Calculations on Ge(NH$_{3}$)F$_{2}$ (Cm) with HSE06+D3 yield a volume of 11.7 Å³/atom.
Calculations on PaUN$_{2}$ (P4/mmm) with r2SCAN yield a volume of 14.9 Å³/atom.
With r2SCAN, we obtain for lithium calcium silicate (Pmc2$_{1}$) a volume of 10.5 Å³/atom. Experiment gives Li2CaSiO4 (I-42m) a volume of 10.33 Å³/atom (diffraction).
Calculations on CH5B5 (P-1) with r2SCAN+rVV10 yield a volume of 8.3 Å³/atom.
With r2SCAN, we obtain for LiCo$_{2}$Al$_{4}$ (P4/mmm) a volume of 13.4 Å³/atom.
With r2SCAN, we obtain for ordered TlTa$_{0.5}$Nb$_{0.5}$Se$_{2}$ (P$\bar{6}$m2) a volume of 23.2 Å³/atom.
Calculations on SmZr$_{2}$F$_{11}$ (Ibam) with r2SCAN yield a volume of 15.0 Å³/atom.
Calculations on InThSe (P4/nmm) with r2SCAN yield a volume of 26.8 Å³/atom.
With r2SCAN+rVV10, we obtain for sodium iodide (Fm$\bar{3}$m) a volume of 32.7 Å³/atom. In experiments on NaI (Fm-3m), the volume is 33.90 Å³/atom (diffraction).
With HSE06, we obtain for Ca3SnH2 (Cmcm) a volume of 22.1 Å³/atom. Measurements on it find a volume of 21.93 Å³/atom (296 K, diffraction).
Calculations on K$_{4}$LiBi$_{2}$ (R$\bar{3}$m) with PBE yield a volume of 40.6 Å³/atom.
Calculations on sodium tetrachlorobismuthate (P$\bar{1}$) with r2SCAN yield a volume of 26.6 Å³/atom.
Calculations on barium cadmium pyrophosphate (P$\bar{1}$) with r2SCAN+rVV10 yield a volume of 13.3 Å³/atom. In the lab, it shows a volume of 13.45 Å³/atom (diffraction).
Calculations on vanadium dioxyfluoride (Cc) with PBEsol yield a volume of 12.6 Å³/atom.
With r2SCAN+rVV10, we obtain for La$_{3}$Ge$_{3}$Cl$_{2}$ (C2/m) a volume of 25.9 Å³/atom. When La3Ge3Cl2 (C2/m) is measured, the volume is 25.76 Å³/atom (diffraction).
With rev-vdW-DF2, we obtain for HgI2-type zinc chloride a volume of 24.1 Å³/atom. In the lab, ZnCl2 (P21/c) shows a volume of 25.33 Å³/atom (diffraction).